With HSE, we obtain for PbZrO3 (P21/m) (at 12 GPa) a computed VBM–CBM gap of 3.72 eV.
With HSE, we obtain for orthorhombic Nb2Ta2CN2 (Imm2) a computed VBM–CBM gap of 0.00 eV.
Calculations on VCr3 (Immm) with GGA-PBEsol (remark: without LO-TO splitting) yield a top zone-centre optical mode of 350 cm-1.
Calculations on tetragonal ZnCuO2 (P4/mmm) with rVV10 yield a D(E) averaged from about 0.4 eV below to about 0.4 eV above E_F of 0.392 states/eV per atom, a highest phonon frequency at q = 0 for the cell used in the calculation of 432.1 cm-1 and a formation energy referenced to the Fm-3m phases of ZnO and CuO of -0.862 meV/atom.
Calculations on rhombohedral CdZn4S3Te2 (R3m) (at 1 GPa) with MACE-MPA-0 (machine-learned potential) yield an average volume per atom of 24.6 A^3/atom.
With GGA-PBEsol, we obtain for monoclinic KNaZn3O4 (Cm) (remark: doubtful) a m_h* (harmonic average over directions) of 1.040 mₑ.
Calculations on orthorhombic TlBiO4 (Cmmm) with HSE (remark: doubtful: the cells may differ in a second way, such as a distortion that only some of them made, so their differences needn't come from the stated change) yield an average volume per atom of 14.1 A^3/atom.
When unstrained Ca3WO6 (P21/c) is measured, the highest zone-centre phonon is 811 cm⁻¹ (powder, Raman). Calculations on monoclinic Ca3WO6 (C2/m) (-1.5% uniaxial strain along [100]) with GGA-PBEsol (remark: without LO-TO splitting) yield a top zone-centre optical mode of 812 cm-1.
Calculations on orthorhombic TaZrC2 (Pmmn) (on the lattice of TaNbC2) with r²SCAN yield a room-temperature resistivity of 14.5 μΩ·cm.
Calculations on CaSn2Sb (P4/mmm) with SOGGA yield a wavenumber of the lowest-lying optical phonon at the Brillouin zone centre (negative if imaginary) of 66.36 cm-1.
With LDA, we obtain for rhombohedral TlHF2 (R-3m) (+1% uniaxial strain along [0001]) a relative permittivity ε_r (electronic contribution, averaged over directions) of 2.443, a n_∞ (orientational average) of 1.563 and a linear birefringence (e-ray index minus o-ray index) of -0.035.
Calculations on orthorhombic Ag2O3 (Fdd2) (-2% biaxial strain in the (100) plane) with r²SCAN (remark: without LO-TO splitting) yield a top zone-centre optical mode of 599 cm-1.
With WC, we obtain for orthorhombic RhPt (Pmmn) a D(E) averaged from about 0.2 eV below to about 0.2 eV above E_F of 1.692 states/eV per atom and a mean Fermi velocity ⟨v_F⟩ of 3.263 10⁵ m/s.
Calculations on K3F2Br (Immm) (+3% uniaxial strain along [100]) with GGA-PBEsol yield a computed VBM–CBM gap of 4.62 eV.
With HSE, we obtain for orthorhombic ZrTiHf2O8 (C222) a computed VBM–CBM gap of 4.61 eV.
Calculations on trigonal CaBeSbH (P3m1) with PET-OMat-S (machine-learned potential) yield an average volume per atom of 17.4 A^3/atom.
Calculations on cubic Ni3AgN (Pm-3m) (+3% biaxial strain in the (001) plane) with GGA-PBEsol yield a wavenumber of the lowest-lying optical phonon at the Brillouin zone centre (negative if imaginary) of 135.1 cm-1.
Calculations on cubic Na3AgI3Br (Pm-3m) with OFR2 yield a m_e* of 0.24 mₑ.
With HSE, we obtain for tetragonal Cu2ScAlS4 (I-42m) a heat of formation of -1.17 eV/atom.
With GGA-PBEsol, we obtain for monoclinic RbNaMgO2 (C2/c) (+3% biaxial strain in the (001) plane) a computed VBM–CBM gap of 2.49 eV.
With PBEsol+SOC, we obtain for rhombohedral LaAuCo2 (R3m) a D(E) averaged from about 0.2 eV below to about 0.2 eV above E_F of 0.693 states/eV per atom, a max. atomic spin moment m_s of 1.518 μ_B and a max. abs. orbital moment on a single atom of 0.069 μ_B.
With HSE, we obtain for tetragonal SrZn4 (I4/mmm) an average volume per atom of 20.4 A^3/atom.
With MACE-MPA-0 (machine-learned potential), we obtain for tetragonal RuWO4 (I4_1md) (remark: without LO-TO splitting) a top zone-centre optical mode of 656 cm-1.
With HSE, we obtain for triclinic Ba4Ra2As3I3 (P-1) a highest phonon frequency at q = 0 for the cell used in the calculation of 134.3 cm-1 and a formation energy referenced to the R-3m phases of Ra2AsI and Ba2AsI of 2.487 meV/atom.
With RPA@r²SCAN, we obtain for rhombohedral CaCdO2 (R-3m) a heat of formation of -2.27 eV/atom.
In the lab, unstrained Gd2Si2O7 (P-1) shows a volume of 12.29 Å³/atom (diffraction). With MACE-MPA-0 (machine-learned potential), we obtain for monoclinic Gd2Si2O7 (C2/m) (+1.5% biaxial strain in the (100) plane) an average volume per atom of 14.0 A^3/atom.
Calculations on InGa2Te2 (R3m) with r²SCAN yield a computed VBM–CBM gap of 0.00 eV.
Calculations on monoclinic BaSrHf3Se8 (Cm) with r²SCAN+D3(BJ) (remark: doubtful) yield a m_h* (harmonic average over directions) of 0.792 mₑ.
Calculations on orthorhombic RbKSe (Pnma) with r²SCAN yield an average volume per atom of 36.1 A^3/atom.
With GGA-PBEsol, we obtain for tetragonal HfVW (P4/nmm) an incompressibility of 171 GPa.
With r²SCAN+rVV10, we obtain for orthorhombic IrSi2 (Pnnm) an average volume per atom of 15.5 A^3/atom.
Calculations on rhombohedral SrCa3Ag6In2 (R3m) with GGA-PBEsol (remark: without LO-TO splitting) yield a top zone-centre optical mode of 183 cm-1.